First-principles data

[PBEsol0+SOC] CdB2O4 (Cccm), -1.6% uniaxial strain along [100]: theoretical band gap = 5.5 eV
[hybrid DFT (HSE06)] Li4Cu (I4/mmm) (remark: without LO-TO splitting): highest zone-center phonon = 329 cm⁻¹
[DD-r2SCANH] Au2HfCl2Br4 (C2/m): theoretical smallest direct gap = 3.861 eV
[DFT (PBEsol)] AgZn2I5 (P1) (remark: doubtful: it relaxed to a cell whose proportions differ from the given one's by over 8%): transverse speed of sound in a polycrystal = 1.081 km/s, elastic Debye temperature = 107.2 K
[hybrid DFT (HSE06)] SrPt2Ga3 (P6/mmm): volume = 19 Å³ per atom
[optB88-vdW] Y3Sb2Se (C2/m): density of states within about 0.4 eV of the Fermi level = 0.333 states/eV per atom
[PET-OMat-S+D3(BJ) (machine-learned potential)] CrSiTe3 (R-3), +2.4% uniaxial strain along [1-100], other dimensions held (remark: without LO-TO splitting): highest zone-center phonon = 499 cm⁻¹; vs experiment: CrSiTe3 (R-3): highest zone-centre phonon 518 cm⁻¹ (at a low temperature, by Raman spectroscopy, on a single crystal)
[PET-OMat-S (machine-learned potential)] Sr2ZnAgP2 (P-6m2): bulk modulus = 53 GPa
[DFT (PBEsol)] Ti2Mg (I4/mmm): formation energy = 0.0 eV per atom
[DFT (PBEsol)] RbAu2PS4 (I222), fixed RbAu2PSe4 cell: lowest optical phonon at the zone centre (negative if imaginary) = 18.75 cm⁻¹
[hybrid DFT (HSE06)] ordered W2Si0.25Ge0.75 (P422): lowest optical phonon at the zone centre (negative if imaginary) = 86.03 cm⁻¹
[DFT (PBEsol)] SnGeSi4 (P3m1): shear modulus (Hill average) = 50.17 GPa, Young's modulus (Hill average) = 123.4 GPa, elastic constant C11 = 147.9 GPa, elastic constant C12 = 42.21 GPa, elastic constant C13 = 35.45 GPa, elastic constant C33 = 164.1 GPa
[SevenNet-l3i5 (machine-learned potential)] ordered Mg0.25Hg0.25Zn0.25Cd0.25Te (Cm), -3% biaxial strain parallel to (010), zero out-of-plane strain (remark: without LO-TO splitting): highest zone-center phonon = 251 cm⁻¹
[hybrid DFT (HSE06)] GaSi5 (P-3m1) (remark: doubtful: it includes the strain energy of another functional's geometry): formation energy = 0.6 eV per atom
[DFT (r2SCAN)] Hf2ZrAl3 (Cmmm), fixed Hf2ZrIn3 cell: theoretical band gap = 0.0 eV
[PET-OMat-S (machine-learned potential)] ordered Hf0.5Zr1.5Cu (P4mm): formation energy = -0.1 eV per atom